Calculated properties

Calculations on the (001) facet of Ag2CdSiTe4 (I-42m, tetragonal) with HSE06, as a correction to r²SCAN+rVV10 yield a HSE06-calculated ionization energy (IE) of 5.00 eV and an E_vac − E_C (HSE06) of 3.75 eV.
With HSE06, as a correction to r²SCAN+rVV10, we obtain for the (001) facet of CuHg2GaS4 (I-42m, tetragonal) (remark: about 0.6 eV more on a face of like energy) a HSE06-calculated ionization energy (IE) of 5.47 eV and a HSE06 electron affinity of the most stable surface of 4.41 eV.
With HSE06, as a correction to r²SCAN+rVV10, we obtain for the (010) surface of wolframite-type ScTaO4 (P2/c) a HSE06-calculated ionization energy (IE) of 8.16 eV and an E_vac − E_C (HSE06) of 2.30 eV.
With HSE06, as a correction to r²SCAN+rVV10, we obtain for the (110) facet of Tl2MoOF5 (I4mm, tetragonal) (remark: from the mean of two faces 0.8 eV apart; the crystal distorts in a learned potential) a HSE06-calculated ionization energy (IE) of 6.58 eV and an E_vac − E_C (HSE06) of 3.48 eV.
With HSE06, as a correction to r²SCAN+rVV10, we obtain for the (100) surface of MgCd2S3 (Cmc21) a HSE06-calculated ionization energy (IE) of 7.07 eV and a HSE06 electron affinity of the most stable surface of 4.09 eV.
With HSE06, as a correction to r²SCAN+rVV10, we obtain for the (001) facet of tripotassium orthovanadate (I-42m, tetragonal) (remark: the crystal distorts in a learned potential) a HSE06-calculated ionization energy (IE) of 5.45 eV and an E_vac − E_C (HSE06) of -0.01 eV.
Calculations on the (110) facet of In3AlAs4 (P-43m, cubic) with HSE06, as a correction to r²SCAN+rVV10 yield a HSE06-calculated ionization energy (IE) of 5.40 eV and an E_vac − E_C (HSE06) of 4.17 eV.
Calculations on the (11-20) facet of SrZn2P2 (P-3m1, trigonal) with HSE06, as a correction to r²SCAN+rVV10 yield a HSE06-calculated ionization energy (IE) of 4.06 eV and an E_vac − E_C (HSE06) of 2.61 eV. In experiments on SrZn2P2 (P-3m1), the ionisation energy is 5 eV (powder, photoelectron yield spectroscopy).
With HSE06, as a correction to r²SCAN+rVV10, we obtain for the (0001) facet of Sn2As2Te5 (P-3m1, trigonal) a HSE06-calculated ionization energy (IE) of 4.63 eV and an E_vac − E_C (HSE06) of 4.32 eV.
With HSE06, as a correction to r²SCAN+rVV10, we obtain for the (001) facet of zirconium trisulphide (P21/m, monoclinic) a HSE06-calculated ionization energy (IE) of 6.47 eV and an E_vac − E_C (HSE06) of 4.60 eV.
Calculations on the (010) facet of orthorhombic perovskite strontium zirconium oxide (Pnma, orthorhombic) with HSE06, as a correction to r²SCAN+rVV10 yield a HSE06-calculated ionization energy (IE) of 5.85 eV and a HSE06 electron affinity of the most stable surface of 0.51 eV.
Calculations on the (0001) facet of TlSmTe2 (R-3m, rhombohedral) with HSE06, as a correction to r²SCAN+rVV10 (remark: 4f levels left out) yield a HSE06-calculated ionization energy (IE) of 3.48 eV and an E_vac − E_C (HSE06) of 2.57 eV.
Calculations on the (10-2) facet of Hg2TeCl3 (P21/c, monoclinic) with HSE06, as a correction to r²SCAN+rVV10 yield a HSE06-calculated ionization energy (IE) of 7.47 eV and an E_vac − E_C (HSE06) of 4.45 eV.
With HSE06, as a correction to r²SCAN+rVV10, we obtain for the (0001) surface of 1T-HfS2 (P-3m1) a HSE06-calculated ionization energy (IE) of 6.66 eV and a HSE06 electron affinity of the most stable surface of 5.07 eV.
Calculations on the (11-20) facet of Mg3MoO6 (R3, rhombohedral) with HSE06, as a correction to r²SCAN+rVV10 (remark: from the mean of two faces 0.3 eV apart; a learned potential puts a cut that couldn't be used 0.39 J/m² lower) yield a HSE06-calculated ionization energy (IE) of 8.53 eV and an E_vac − E_C (HSE06) of 4.67 eV.
With HSE06, as a correction to r²SCAN+rVV10, we obtain for the (110) facet of Zn3BeSe4 (P-43m, cubic) a HSE06-calculated ionization energy (IE) of 6.32 eV and an E_vac − E_C (HSE06) of 3.17 eV.
Calculations on the (11-2) facet of Hf3SnO8 (P-1, triclinic) (against: GaAs) with HSE06, as a correction to r²SCAN yield a HSE06-calculated ionization energy (IE) of 7.87 eV and an E_vac − E_C (HSE06) of 2.88 eV.
With HSE06, as a correction to r²SCAN+rVV10, we obtain for the (001) facet of Ga2AlAsSe3 (Cm, monoclinic) (remark: from the mean of two faces 0.7 eV apart) a HSE06-calculated ionization energy (IE) of 5.92 eV and a HSE06 electron affinity of the most stable surface of 4.54 eV.
With HSE06, as a correction to r²SCAN, we obtain for the (0001) surface of tetradymite Bi2Te2S (R-3m) (against: InP) a HSE06-calculated ionization energy (IE) of 5.60 eV and an E_vac − E_C (HSE06) of 4.59 eV.
Calculations on the (11-20) facet of ZnGaAsS (R3m, rhombohedral) with HSE06, as a correction to r²SCAN+rVV10 yield a HSE06-calculated ionization energy (IE) of 5.51 eV and a HSE06 electron affinity of the most stable surface of 3.47 eV.
With HSE06, as a correction to r²SCAN+rVV10, we obtain for the (01-12) facet of sodium hexafluorobismuthate (R-3, rhombohedral) a HSE06-calculated ionization energy (IE) of 11.82 eV and a HSE06 electron affinity of the most stable surface of 6.51 eV.
Calculations on the (110) surface of ZnGa2GeN4 (Pmn21) with HSE06, as a correction to r²SCAN+rVV10 yield a HSE06-calculated ionization energy (IE) of 6.49 eV and a HSE06 electron affinity of the most stable surface of 3.09 eV.
Calculations on the (100) facet of RbInO (C2/m, monoclinic) with HSE06, as a correction to r²SCAN+rVV10 yield a HSE06-calculated ionization energy (IE) of 3.37 eV and an E_vac − E_C (HSE06) of 2.20 eV.
With HSE06, as a correction to r²SCAN+rVV10, we obtain for the (010) facet of fergusonite samarium orthoniobate (remark: 4f levels left out) a HSE06-calculated ionization energy (IE) of 8.21 eV and an E_vac − E_C (HSE06) of 2.99 eV.
Calculations on the (210) surface of Hg4BeSe5 (I-4) with HSE06, as a correction to r²SCAN+rVV10 yield a HSE06-calculated ionization energy (IE) of 5.81 eV and an E_vac − E_C (HSE06) of 5.12 eV.
With HSE06, as a correction to r²SCAN+rVV10, we obtain for the (010) facet of caesium tellurate (Pnma, orthorhombic) a HSE06-calculated ionization energy (IE) of 7.72 eV and an E_vac − E_C (HSE06) of 2.64 eV.
Calculations on the (11-1) facet of Sr2FeTaO6 (C2/m, monoclinic) with HSE06, as a correction to r²SCAN+rVV10 (remark: from the mean of two faces 2.4 eV apart; about 1.3 eV more on a face of like energy) yield a HSE06-calculated ionization energy (IE) of 5.80 eV and an E_vac − E_C (HSE06) of 2.16 eV.
With HSE06, as a correction to r²SCAN, we obtain for the (110) surface of Lu2Ge2O7 (C2/m) a HSE06-calculated ionization energy (IE) of 8.31 eV and an E_vac − E_C (HSE06) of 2.56 eV.
Calculations on the (100) facet of IrTaO4 (I41md, tetragonal) with HSE06, as a correction to r²SCAN+rVV10 yield a HSE06-calculated ionization energy (IE) of 6.57 eV and an E_vac − E_C (HSE06) of 4.06 eV.
Calculations on the (310) facet of AgCdInS3 (C2221, orthorhombic) with HSE06, as a correction to r²SCAN+rVV10 yield a HSE06-calculated ionization energy (IE) of 6.43 eV and a HSE06 electron affinity of the most stable surface of 4.73 eV.
With HSE06, as a correction to r²SCAN+rVV10, we obtain for the (100) surface of ScP5 (P21/m) (against: InP) a HSE06-calculated ionization energy (IE) of 5.47 eV and an E_vac − E_C (HSE06) of 4.77 eV.
Calculations on the (100) facet of Ag2GeTe2Se (Cmc21, orthorhombic) with HSE06, as a correction to r²SCAN+rVV10 yield a HSE06-calculated ionization energy (IE) of 5.16 eV and a HSE06 electron affinity of the most stable surface of 4.42 eV.